monoclinic TiCuO3 in Cc by Meep, on r2SCAN+U with the gap of HSE06 -> extinction ratio of the wire grid at 193 nm 45.3 dB, wire-grid polarizer transmittance at 193 nm 27 %
monoclinic BiGa3InNa3KSb15 in Pm, (001) surface plane by r2SCAN+rVV10 -> E_surf 0.5 J/m²
rhombohedral BiSb3As6 in R3m by HSE06+D3 -> net spin moment 0.0 Bohr magnetons per atom
Mo4C3 in C2/m, (201) surface by LDA -> WF 4.5 eV
HfTa3Ge4As4 in P4mm by Meep, on r2SCAN -> extinction ratio of the wire grid at 365 nm 50.8 dB, wire-grid polarizer transmittance at 365 nm 59 %
monoclinic Al2Y3LuO9 in P21/c, temperature: 300 by Boltzmann equation in PET-MAD, on a structure that the potential relaxed and DFT didn't -> average lattice thermal conductivity at 300 K from the Boltzmann transport equation with a machine-learned potential 2.25 W/m-K, lattice thermal conductivity along the most conductive direction at 300 K from the Boltzmann transport equation with a machine-learned potential 2.77 W/m-K, MLIP-BTE phonon thermal conductivity at 300 K, minimised over all directions 1.91 W/m-K, max/min LTC anisotropy at 300 K (MLIP-BTE) 1.45, average lattice thermal conductivity without isotope scattering at 300 K from the Boltzmann transport equation with a machine-learned interatomic potential 2.25 W/m-K, average phonon broadening relative to mode frequency at 300 K from the BTE with a machine-learning force field 2.75 %
tetragonal AuBa2P in I41/amd by r2SCAN+rVV10 -> G 14 GPa, E 37 GPa
triclinic LaBaTlSi3O9 in P-1, (010) surface plane by r2SCAN -> E_surf 0.3 J/m²
tetragonal Tc3W in P42/mmc, (100) surface plane by r2SCAN -> E_surf 3.0 J/m²
CuAg2Zn3 in P-3m1 by r2SCAN, from the Fermi surface -> mean intraband plasma frequency 8.99 eV
orthorhombic Ta2Mg5CaO2N6 in Imm2 by r2SCAN -> formation energy -1.7 eV/atom
trigonal TaTiNdO6 in P312 by r2SCANh (remark: 4f moments left out) -> net spin moment 0.0 Bohr magnetons per atom
monoclinic ZnHgCuAgI6 in C2 by r2SCAN+rVV10 -> formation energy -0.4 eV/atom
rhombohedral Al2GaZn in R3m by r2SCAN+rVV10 -> spin polarization P of the electric current (P < 0 for minority spin) 0.00 %, rms group velocity of electrons at the Fermi energy 11.70 10⁵ m/s, smallest principal plasma frequency 8.89 eV, ρλ product 7.8 10⁻¹⁶ Ω m², best-axis resistivity scaling figure of merit ρ0 × λ 7.4 10⁻¹⁶ Ω m², ρλ along the worst axis 8.6 10⁻¹⁶ Ω m²
tetragonal AlFe3 in I4/mmm by r2SCAN -> formation energy -0.2 eV/atom [measured: AlFe3 (Fm-3m): formation enthalpy -78 kJ/mol, or -0.202 eV/atom (assessed experimental data)]
orthorhombic In2Si2O5 in Pbcn by HSE06 -> formation energy -2.2 eV/atom